Calculated properties

Q: What does r2SCAN + spin-orbit coupling give for Y2MnAlC (P4/mmm, No. 123)?
A: The orbital moment per Mn atom (M ∥ c) is 0.006 Bohr magnetons and the orbital magnetic moment of manganese with spins along the a axis is 0.002 Bohr magnetons.

Q: What does r2SCAN meta-GGA give for Cr2TiS4 (Cm, No. 8)?
A: The paramagnetic Curie–Weiss temperature is 95 K.

Task: estimate the r2SCAN+rVV10 result for the 193Ir Mössbauer effect in IrNb3S8 (C2/c, No. 15).
Answer: electric quadrupole splitting at the iridium nucleus -0.77 mm/s, EFG tensor eigenvalue V_zz for Ir -4.97 ×10²¹ V/m² and Ir quadrupolar asymmetry parameter η_Q 0.20

Q: What does r2SCAN meta-GGA give for AuNb(PO4)2 (C2/m, No. 12)?
A: The EFG tensor eigenvalue V_zz for Au is -31.4 ×10²¹ V/m², the Au quadrupolar asymmetry parameter η_Q is 0.16, the abs(C_Q) for Au is 415 MHz and the highest-frequency Au NQR line is 208 MHz.

Task: estimate the r2SCAN meta-GGA result for SrCa3Au (Pm-3m, No. 221).
Answer: EFG tensor eigenvalue V_zz for Ca -4.24 ×10²¹ V/m², abs(C_Q) for Ca 4.18 MHz and highest-frequency Ca NQR line 0.896 MHz

Q: What does HSE06 + spin-orbit coupling give for hole carriers in SrNiF6 (R-3m, No. 166)?
A: The Seebeck coefficient at 900 K and a carrier concentration of 1e+18 cm⁻³ is 825 μV/K, the Seebeck coefficient at 900 K and a carrier concentration of 1e+19 cm⁻³ is 626 μV/K, the Seebeck coefficient at 900 K and a carrier concentration of 1e+20 cm⁻³ is 429 μV/K and the Seebeck coefficient at 900 K and a carrier concentration of 1e+21 cm⁻³ is 238 μV/K.

Q: What does r2SCAN meta-GGA give for the 197Au Mössbauer effect in Mg5Rh2Au (Pbam, No. 55)?
A: The electric quadrupole splitting at the gold nucleus is 0.96 mm/s, the EFG tensor eigenvalue V_zz for Au is 8.44 ×10²¹ V/m² and the Au quadrupolar asymmetry parameter η_Q is 0.65.

Task: estimate the G0W0@PBE result for Ba3V2O8 (R-3m, No. 166) (structure relaxed at the r²SCAN level).
Answer: calculated lowest direct bandgap 6.07 eV
Experiment gives it a band gap of 3.57 eV (powder, UV-vis diffuse reflectance).

Task: estimate the r2SCAN + spin-orbit coupling result for MnZr2TaO8 (C2/m).
Answer: μ_orb of Mn (spins ∥ b) -0.011 Bohr magnetons

Q: What does r2SCAN meta-GGA give for BaAu2GeS4 (C2221, No. 20)?
A: The one-dimensional r.m.s. amplitude of vibration of barium atoms at 0 K is 0.047 Å, the one-dimensional r.m.s. amplitude of vibration of gold atoms at 0 K is 0.040 Å, the one-dimensional r.m.s. amplitude of vibration of germanium atoms at 0 K is 0.043 Å and the one-dimensional r.m.s. amplitude of vibration of sulfur atoms at 0 K is 0.055 Å.

Q: What does r2SCAN + spin-orbit coupling give for orthorhombic LaCrO3?
A: The magnetocrystalline anisotropy constant is 0.019 MJ/m³ and the magnetic anisotropy energy (MAE) is 0.0070 meV per magnetic atom.

Task: estimate the r2SCAN meta-GGA result for the 197Au Mössbauer effect in SrLa2Au2 (P4/mbm, No. 127).
Answer: electric quadrupole splitting at the gold nucleus 1.59 mm/s, EFG tensor eigenvalue V_zz for Au 14.8 ×10²¹ V/m² and Au quadrupolar asymmetry parameter η_Q 0.30

Q: What does r2SCAN + spin-orbit coupling give for InS (P63/mmc, No. 194)?
A: The intrinsic carrier concentration at 600 K is 8.3e+13 cm^-3.

Q: What does r2SCAN + spin-orbit coupling give for V3Cr2Pd (P4/mmm, No. 123)?
A: The orbital moment per Cr atom (M ∥ c) is -0.005 Bohr magnetons, the orbital magnetic moment of chromium with spins along the a axis is -0.005 Bohr magnetons and the orbital magnetic moment of palladium with spins along the a axis is -0.002 Bohr magnetons.

Task: estimate the r2SCAN meta-GGA result for Ba12PdAu6 (R-3).
Answer: EFG tensor eigenvalue V_zz for Au -14.7 ×10²¹ V/m² and Au quadrupolar asymmetry parameter η_Q 0.55

Task: estimate the r2SCAN + spin-orbit coupling result for SrBiRuO6 (P-31c, No. 163).
Answer: orbital moment of Ru with magnetisation in the [0.06 0 1] direction -0.019 Bohr magnetons, orbital moment of O with magnetisation in the [0.06 0 1] direction 0.002 Bohr magnetons, orbital magnetic moment of ruthenium with spins along [120] -0.015 Bohr magnetons and orbital magnetic moment of oxygen with spins along [120] 0.002 Bohr magnetons

Task: estimate the r2SCAN + spin-orbit coupling result for TiMnRh4Zn2 (P4/mmm, No. 123).
Answer: μ_orb of Mn (spins ∥ b) 0.026 Bohr magnetons and orbital magnetic moment of manganese with spins along the a axis 0.027 Bohr magnetons

Q: What does r2SCAN meta-GGA give for Ba4Au2In (Cmmm, No. 65)?
A: The EFG tensor eigenvalue V_zz for Au is 3.71 ×10²¹ V/m², the Au quadrupolar asymmetry parameter η_Q is 0.75, the abs(C_Q) for Au is 49.0 MHz and the highest-frequency Au NQR line is 26.7 MHz.

Task: estimate the r2SCAN + spin-orbit coupling result for YV2Fe10 (Immm).
Answer: orbital moment per Y atom (M ∥ c) -0.006 Bohr magnetons and orbital magnetic moment of yttrium with spins along the a axis -0.004 Bohr magnetons

Task: estimate the r2SCAN meta-GGA result for the 197Au Mössbauer effect in AgAuSn2 (P21/m, No. 11).
Answer: electric quadrupole splitting at the gold nucleus 0.61 mm/s, EFG tensor eigenvalue V_zz for Au 5.52 ×10²¹ V/m² and Au quadrupolar asymmetry parameter η_Q 0.53

Q: What does r2SCAN+rVV10 give for the 197Au Mössbauer spectrum of Ba2AuInTe5 (Cmc21)?
A: The electric quadrupole splitting at the gold nucleus is 3.38 mm/s, the EFG tensor eigenvalue V_zz for Au is 31.7 ×10²¹ V/m² and the Au quadrupolar asymmetry parameter η_Q is 0.14.

Task: estimate the r2SCAN + spin-orbit coupling result for Co5Pt (P-62m).
Answer: magnetocrystalline anisotropy constant 2.80 MJ/m³, magnetic anisotropy energy (MAE) 0.24 meV per magnetic atom, μ₀H_K 4.4 T, hardness parameter κ 1.18 and theoretical maximum energy product 506 kJ/m³

Q: What does r2SCAN with HSE06 band edges give for a N-on-O antisite in Hf2ON2 (P1, No. 1) (at (0.22, 0.74, 0.21) on Wyckoff site 1a, growth optimized to form this defect) (remark: further charges may be stable)?
A: The formation energy ΔE_f with the Fermi level at the center of the bandgap is 0.37 eV.

Q: What does r2SCAN meta-GGA give for PtAuIn (Pmc21)?
A: The EFG tensor eigenvalue V_zz for Pt is -7.94 ×10²¹ V/m² and the Pt quadrupolar asymmetry parameter η_Q is 0.38.

Q: What does r2SCAN + spin-orbit coupling give for CaFeSi (P4/nmm, No. 129)?
A: The magnetocrystalline anisotropy constant is 0.027 MJ/m³ and the magnetic anisotropy energy (MAE) is 0.0098 meV per magnetic atom.

Q: What does r2SCAN with HSE06 band edges give for Pd in an interstitial position in t-ZrO2 (in the growth regime where the defect forms most readily) (remark: further charges may be stable)?
A: The defect formation energy at the valence band maximum (q = +2) is -0.83 eV.

Task: estimate the r2SCAN meta-GGA result for Sc2RuGa3 (P63/mmc, No. 194).
Answer: abs(C_Q) for Ru 4.50 MHz, highest-frequency Ru NQR line 1.35 MHz and Ga quadrupolar asymmetry parameter η_Q 0.14

Task: estimate the r2SCAN + spin-orbit coupling result for LaFeO3 (Imma, No. 74).
Answer: magnetocrystalline anisotropy constant 0.10 MJ/m³ and magnetic anisotropy energy (MAE) 0.040 meV per magnetic atom

Task: estimate the r2SCAN meta-GGA result for the 197Au Mössbauer effect in Mg2Pt9Au (P4/mmm, No. 123).
Answer: electric quadrupole splitting at the gold nucleus 0.15 mm/s

Q: What does HSE06 + spin-orbit coupling give for holes in BaCaGaF7 (P2/c) (remark: The holes are so heavy that they may hop rather than move in bands, which the calculation assumes)?
A: The maximum S²σ/τ at 300 K is 1.5 ×10¹⁰ W/(m K² s), the maximum S²σ/τ at 600 K is 1.3 ×10¹⁰ W/(m K² s) and the maximum S²σ/τ at 900 K is 2.0 ×10¹⁰ W/(m K² s).

Q: What does r2SCAN meta-GGA give for the 193Ir Mössbauer spectrum of Y2RhIrGe2 (Pmc21)?
A: The electric quadrupole splitting at the iridium nucleus is 2.29 mm/s, the EFG tensor eigenvalue V_zz for Ir is 14.0 ×10²¹ V/m² and the Ir quadrupolar asymmetry parameter η_Q is 0.63.

Task: estimate the r2SCAN + spin-orbit coupling result for Mo2CoRu (I4/mmm, No. 139).
Answer: orbital moment per Ru atom (M ∥ c) -0.008 Bohr magnetons